DFT (PBE) gives MgHfO3 (space group Cm, #8) a computed Eg^dir of 3.716 eV. PBE0@PBE gives SrC2-II (space group C2/c, #15) a computed Eg^dir of 4.696 eV. HSE06@PBE predicts that ZrO2 (space group Pca2_1, #29) (-1% biaxial strain in the (001) plane) has a computed Eg^dir of 5.993 eV. As measured, unstrained ZrO2 (monoclinic, P21/c) has a smallest direct gap of 5.3 eV (electron energy loss spectroscopy). HSE06 hybrid DFT gives SnSi3 (space group Pmn21) (+1.8% shear strain between [010] and [100]) a computed Eg^dir of 0.811 eV.